Calculated properties

[DFT (PBEsol)] Mg3ZnO4 in P-43m: lowest zone-center optical phonon frequency (negative if imaginary) = 178.7 cm⁻¹, orientation-averaged phonon thermal conductivity at 300 K = 37.08 W m⁻¹ K⁻¹, mean phonon thermal conductivity κ_ph at 300 K, excluding phonon-isotope scattering = 40.10 W m⁻¹ K⁻¹
[r2SCAN meta-GGA] In₂SnTeO₈ in Cmmm, P = 6 GPa: lowest zone-center optical phonon frequency (negative if imaginary) = 64.04 cm⁻¹
[DFT (PBEsol)] alpha-TiCr₂, +3% (001) biaxial strain, out-of-plane dimension fixed: lowest zone-center optical phonon frequency (negative if imaginary) = 210.2 cm⁻¹
[DFT (PBEsol)] NiPd₂In₃ in P3̄m1: lowest zone-center optical phonon frequency (negative if imaginary) = 59.35 cm⁻¹
[r2SCAN meta-GGA] Sc₃ZrCu₂ in P4/mmm, (001)-plane biaxial strain: +2.4%: lowest zone-center optical phonon frequency (negative if imaginary) = 91.94 cm⁻¹
[HSE06 hybrid DFT] KRb₃Pd₂H₄ in Amm2, uniaxial strain ε = -1.6% along [010]: lowest zone-center optical phonon frequency (negative if imaginary) = 43.15 cm⁻¹
[r2SCAN meta-GGA] Li₂SrTiO₄ in I4̄2m, in the unit cell of Li₂BaTiO₄: lowest zone-center optical phonon frequency (negative if imaginary) = 120.8 cm⁻¹, average ε_∞ = 3.300, polarization-averaged long-wavelength refractive index = 1.817, birefringence (n_e − n_o) = 0.010
[SevenNet-l3i5 (machine-learned potential)] Hf₂Mn₃Fe in R3̄m, uniaxial strain ε = +1% along [0001]: lowest zone-center optical phonon frequency (negative if imaginary) = 98.47 cm⁻¹
[r2SCAN meta-GGA] MgAl₂SnO₆ in R3: lowest zone-center optical phonon frequency (negative if imaginary) = 224.0 cm⁻¹, average ε_∞ = 3.398, polarization-averaged long-wavelength refractive index = 1.843, birefringence (n_e − n_o) = -0.038
[r2SCAN meta-GGA] GeSi2 in I41/amd, at 0.5 GPa: lowest zone-center optical phonon frequency (negative if imaginary) = 112.5 cm⁻¹, orientation-averaged phonon thermal conductivity at 300 K = 72.09 W m⁻¹ K⁻¹, lattice thermal conductivity κ_⊥ (normal to c) at 300 K = 81.23 W m⁻¹ K⁻¹, mean phonon thermal conductivity κ_ph at 300 K, excluding phonon-isotope scattering = 84.56 W m⁻¹ K⁻¹
[vdW-DF] AgAlO2 in I-42d: lowest zone-center optical phonon frequency (negative if imaginary) = 61.45 cm⁻¹
[DFT (PBEsol)] niobium gallium carbide MAX phase, (0001)-plane biaxial strain: -1.5%: lowest zone-center optical phonon frequency (negative if imaginary) = 82.54 cm⁻¹
[DFT (PBEsol)] zircon-type hafnium(IV) silicate: lowest zone-center optical phonon frequency (negative if imaginary) = 135.6 cm⁻¹, orientation-averaged phonon thermal conductivity at 300 K = 19.64 W m⁻¹ K⁻¹, lattice thermal conductivity κ_⊥ (normal to c) at 300 K = 18.96 W m⁻¹ K⁻¹, c-axis phonon thermal conductivity κ_ph at T = 300 K = 21.00 W m⁻¹ K⁻¹, mean phonon thermal conductivity κ_ph at 300 K, excluding phonon-isotope scattering = 19.77 W m⁻¹ K⁻¹ [experiment: thermal conductivity 11 W/(m K) (polycrystal, 295 K), thermal conductivity 13.3 W/(m K) (polycrystal, 97.6% dense, 303 K, laser flash and hot disk)]
[HSE06 hybrid DFT] Sc₃As₂S in Immm: lowest zone-center optical phonon frequency (negative if imaginary) = 118.0 cm⁻¹
[MACE-MPA-0 (machine-learned potential)] ZrNi₅ in Cmmm, in the unit cell of TiNi₅: lowest zone-center optical phonon frequency (negative if imaginary) = 139.2 cm⁻¹
[DFT (PBEsol)] Zr₂Ni₂Ga in Cmmm: lowest zone-center optical phonon frequency (negative if imaginary) = 102.2 cm⁻¹